Computed values

| compound | symmetry | case | theory | remark | volume per atom [Å3/atom] | lab value |
|---|---|---|---|---|---|---|
| Nb₂AuC | R3̄m, no. 166 | - | MACE-MPA-0 (machine-learned potential) | - | 15.2 | - |
| HgB₂C₈N₈ | P3̄m1, no. 164 | +1.5% equibiaxial strain in (0001) | HSE06+D3 | - | 17.0 | - |
| YPd₂Ge₂ | I4/mmm, no. 139 | - | r2SCAN+rVV10 | - | 18.0 | - |
| MgLaNi₂Sb₂ | P3̄m1, no. 164 | - | SevenNet-0 (machine-learned potential) | - | 20.6 | - |
| K2WO2F4 | C2/m | - | PET-MAD-S 1.6 (machine-learned potential) | - | 15.1 | - |
| ScInPbBr₆ | P312, no. 149 | - | DFT (LDA) | - | 32.4 | - |
| WAg₃ | Pmmm, no. 47 | - | EAM (force field) | - | 17.3 | - |
| Pb2TaO4 | I4/mmm | at 2 GPa | HSE12 | - | 14.9 | - |
| AlB₂PAs₂ | Imm2, no. 44 | uniaxially strained by +1% along [010] | DFT-PBEsol | - | 15.8 | - |
| HfMo₂NbN₄ | Pmm2, no. 25 | - | DFT-PBEsol | - | 10.3 | - |
| Al₃N₂P | I4̄m2, no. 119 | - | HISS | - | 13.0 | - |
| Ag₂ZnSn | Cmmm, no. 65 | - | DFT-r2SCAN | - | 18.8 | - |
| CaAgIn5 | P4/mmm | - | DFT-PBEsol | - | 24.4 | - |
| lithium sulfide | Pnma, no. 62 | -1% equibiaxial strain in (100) | DFT-r2SCAN | - | 14.2 | unstrained Li2S (Fm-3m): volume = 15.62 Å³/atom (diffraction) |
| Pt₂AgZn | P4/mmm, no. 123 | under an applied pressure of 6 GPa | SOGGA | - | 14.3 | - |
| SnC₆Si | P3m1, no. 156 | - | PET-OMat-S (machine-learned potential) | - | 9.4 | - |
| TlCdInI₃Br₃ | P1, no. 1 | - | DFT-r2SCAN | - | 38.4 | - |
| GeSi₂ | P3̄m1, no. 164 | - | DFT-PBEsol | - | 20.8 | - |
| D022 TaNi₃ | - | - | N12 | - | 11.9 | volume = 12.26 Å³/atom (diffraction) |
| BaRh₂As | R3̄m, no. 166 | - | DFT-HSE06 | - | 22.0 | - |
| Ca₂TlIO₆ | R3, no. 146 | - | LC-ωPBE | - | 15.5 | - |
| KH₂PO₃S | Cm, no. 8 | - | MS0 | - | 14.6 | volume = 14.40 Å³/atom (293 K, diffraction) |
| YAuSi | P63mc | - | DFT (LDA) | doubtful: it relaxed to a cell whose proportions differ from the given one's by over 8% | 19.3 | volume = 20.03 Å³/atom (diffraction) |
| Sr₂Lu₂Cu₂Se₃S₃ | Cm, no. 8 | - | PET-MAD-S 1.6 (machine-learned potential) | - | 22.4 | - |